DFT results

Q: What does DFT-r2SCAN give for Cu8Al (P-31m)?
A: The volume per atom is 12 A^3/atom.

Task: estimate the r²SCAN+rVV10 result for trigonal BBi$_2$Hf$_2$Tl$_3$ (P-3m1, #164).
Answer: volume per atom 25 A^3/atom

Task: estimate the vdW-DF3-opt2 result for orthorhombic PbSe$_2$Sn (Amm2, #38).
Answer: volume per atom 27 A^3/atom

Task: estimate the r²SCAN+rVV10 result for cubic BiMgPt (F-43m, #216).
Answer: volume per atom 22 A^3/atom

Q: What does DFT-r2SCAN give for rhombohedral HfNSb (R-3m, #166)?
A: The volume per atom is 21 A^3/atom.

Q: What does r²SCAN+rVV10 give for Sc2Ge3Br6Cl6 (P-31m)?
A: The volume per atom is 28 A^3/atom.

Q: What does r²SCAN+rVV10 give for orthorhombic Bi$_2$HfO$_{12}$Sc$_2$Sn (Cmm2, #35)?
A: The volume per atom is 13 A^3/atom.

Q: What does DFT-HSE06 give for monoclinic C$_2$Ca$_3$O$_{10}$U (C2/c, #15)?
A: The volume per atom is 12 A^3/atom.

Q: What does DFT-r2SCAN give for PmAlO3 (P63/mmc)?
A: The volume per atom is 13 A^3/atom.

Q: What does HSEsol give for tetragonal Cd$_8$Hg$_4$InMg$_3$S$_{16}$ (P-4m2, #115)?
A: The volume per atom is 24 A^3/atom.

Q: What does DFT-r2SCAN give for NiPt2P6 (P-3)?
A: The volume per atom is 15 A^3/atom.

Task: estimate the HSE06+D3 result for rhombohedral ordered ZnTe$_{0.5}$Se$_{0.5}$ (R3m, #160).
Answer: volume per atom 25 A^3/atom

Task: estimate the r²SCAN+U result for triclinic Al$_3$Mo$_4$O$_{20}$Ta (P-1, #2).
Answer: volume per atom 14 A^3/atom

Q: What does DFT-r2SCAN give for cubic Pt$_{21}$Ru$_3$Tm$_8$ (Fm-3m, #225)?
A: The volume per atom is 17 A^3/atom.

Q: What does HSEsol give for Al3Te2S (Cm)?
A: The volume per atom is 28 A^3/atom.

Task: estimate the DFT-r2SCAN result for cubic CGe$_7$Ni$_{16}$Ta$_6$ (Fm-3m, #225).
Answer: volume per atom 12 A^3/atom

Q: What does rev-vdW-DF2 give for NbO(PO4) (P4/n)?
A: The volume per atom is 12 A^3/atom.
When it is measured, the volume is 11.97 Å³/atom (diffraction).

Q: What does DFT-r2SCAN give for RbHf2W3N6 (P-6m2)?
A: The volume per atom is 12 A^3/atom.

Task: estimate the DFT-r2SCAN result for rhombohedral Hg$_6$N$_8$Zr$_{13}$ (R-3m, #166).
Answer: volume per atom 16 A^3/atom

Task: estimate the DFT-r2SCAN result for rhombohedral Ca$_2$Ni$_{13}$Sr$_2$ (R-3m, #166).
Answer: volume per atom 16 A^3/atom

Task: estimate the DFT-HSE06 result for LiBaP (P63/mmc).
Answer: volume per atom 25 A^3/atom

Q: What does r²SCAN+U give for monoclinic CuMnO$_6$Te (C2, #5)?
A: The volume per atom is 11 A^3/atom.

Q: What does DFT-r2SCAN give for Zr3Pd4Ge2Si2 (Immm)?
A: The volume per atom is 17 A^3/atom.

Q: What does DFT-HSE06 give for cubic O$_{12}$Sb$_5$Y$_3$ (I-43m, #217)?
A: The volume per atom is 16 A^3/atom.